Calculated properties

Within PBEsol, Na₆OTe₂ (space group Fm3̄m) (remark: doubtful) is found to have a static relative permittivity of 15.0.

Within r2SCAN, yttrium scandium oxide (YSc₃O₈) (space group Cm) is found to have a lattice parameter a of 12.86 Å, a lattice constant b of 3.461 Å, a c-axis length of 6.621 Å, a ρ_calc of 4.370 g/cm³, a mean nearest-neighbour distance of 1.902 Å and a lattice angle β of the conventional cell of 114.8 degrees.

zinc cadmium oxide (Zn₃CdO₈) (space group R3̄) was studied in PBEsol, where its isotropic aggregate V_P equals 6.158 km s⁻¹, its polycrystalline shear wave velocity equals 3.112 km s⁻¹ and its Debye temperature from elastic constants equals 478.2 K.

Zr2N2S (space group P-3m1) was studied in LDA, where its calculated E_gap equals 0.52 eV. In the lab, Zr2N2S (P63/mmc) shows an optical gap of 2.9 eV (film, nanostructure, 99 nm, ellipsometry).

Within PET-OMAD-S (machine-learned potential), Sr4PbS5 (space group I4/mmm) is found to have a second-order elastic constant C44 of 20.87 GPa, a Poisson's ratio ν_H in the Hill approximation of 0.255, an isotropic aggregate V_P of 4.535 km s⁻¹, a polycrystalline shear wave velocity of 2.601 km s⁻¹ and a Debye temperature from elastic constants of 288.7 K.

Within PBEsol, tantalum oxide (Ta₂O₅) (space group Cmmm) (under 9 GPa) is found to have a lowest Γ-point phonon frequency excluding acoustic modes (imaginary reported as negative) of -63.53 cm^-1.

TaNi₆Sn intermetallic (space group P4/mmm) (+2% equibiaxial strain in (110)) was studied in HSE06, where its lowest Γ-point phonon frequency excluding acoustic modes (imaginary reported as negative) equals 105.6 cm^-1.

Within PET-MAD-S 1.6 (machine-learned potential), Mg₄AuCu₃ intermetallic (space group P4/mmm) (remark: without LO-TO splitting) is found to have a highest optical phonon frequency at Γ of 291 cm^-1.